Calculated properties

With DFT-LDA, we obtain for Tl2MgTe4 (space group R-3m, #166) an average volume per atom of 34.2 Å^3/atom.
Calculations on BaVN3 (space group Cmcm) (at 16 GPa) with r2SCAN+SOC yield an average volume per atom of 13.7 Å^3/atom.
With SevenNet-0 (machine-learned potential), we obtain for TaLuP2 (space group P63/mmc, #194) an average volume per atom of 17.3 Å^3/atom.
With PET-MAD-S 1.6 (machine-learned potential), we obtain for Mo10TiTa (space group P-1, #2) an average volume per atom of 15.9 Å^3/atom.
With rVV10, we obtain for TaSeS (space group P2/m, #10) an average volume per atom of 21.6 Å^3/atom.
Calculations on Cu3SrBaO5 (space group Amm2, #38) with SevenNet-0 (machine-learned potential) yield an average volume per atom of 14.6 Å^3/atom.
With DFT (PBEsol), we obtain for CrVO4-type InPO4 (space group Cmcm, #63) an average volume per atom of 12.2 Å^3/atom. Experiment gives it a volume of 11.75 Å³/atom (diffraction).
With DFT-LDA, we obtain for SnCdAsSb (space group I212121, #24) an average volume per atom of 30.1 Å^3/atom.
Calculations on Cu3Rh2 (space group R-3m, #166) with r2SCAN+SOC yield an average volume per atom of 12.6 Å^3/atom.
Calculations on ZnPt4La (space group Cmmm, #65) with HSE06 hybrid DFT yield an average volume per atom of 18.3 Å^3/atom.
With DFT-LDA, we obtain for KSrBi (space group F-43m) an average volume per atom of 41.5 Å^3/atom.
With DFT (PBEsol), we obtain for AlO (space group Imm2, #44) an average volume per atom of 14.6 Å^3/atom.
With HSE06 hybrid DFT, we obtain for Zn3MgS2Te2 (space group R3m, #160) an average volume per atom of 25.1 Å^3/atom.
With DFT-LDA, we obtain for Al2ZnSeS3 (space group Cm, #8) an average volume per atom of 20.3 Å^3/atom.
With r2SCAN meta-GGA, we obtain for LiNaK2TeSe (space group I212121, #24) an average volume per atom of 29.9 Å^3/atom.
Calculations on ZnPt2Sc (space group Fmmm, #69) with r2SCAN meta-GGA yield an average volume per atom of 15.6 Å^3/atom.
With GFN1-xTB (tight binding), we obtain for Al5P3As2 (space group Cm, #8) (at 2 gigapascals) an average volume per atom of 20.9 Å^3/atom.
Calculations on RbCsSeF6 (space group P3m1, #156) with DFT (PBEsol) yield an average volume per atom of 17.9 Å^3/atom.
Calculations on Al3Co4Ge (space group P4/mmm, #123) with r2SCAN meta-GGA yield an average volume per atom of 11.5 Å^3/atom.
Calculations on InZrSc2 (space group P4/mmm, #123) with mBEEF yield an average volume per atom of 23.1 Å^3/atom.
With DFT (PBEsol), we obtain for NbYO4 (space group I41/amd, #141) an average volume per atom of 14.4 Å^3/atom. When NbYO4 (C2/c) is measured, the volume is 12.22 Å³/atom (diffraction).
Calculations on GaAl3N3As (space group P3m1) (-0.8% biaxial strain in the (0001) plane) with PET-OMAD-S (machine-learned potential) yield an average volume per atom of 13.0 Å^3/atom.
Calculations on In2Ga3AsBi4 (space group R3m, #160) with DFT-LDA yield an average volume per atom of 31.3 Å^3/atom.
Calculations on Mg7CaSeSTe6 (space group Pm, #6) with DFT (PBEsol) yield an average volume per atom of 31.8 Å^3/atom.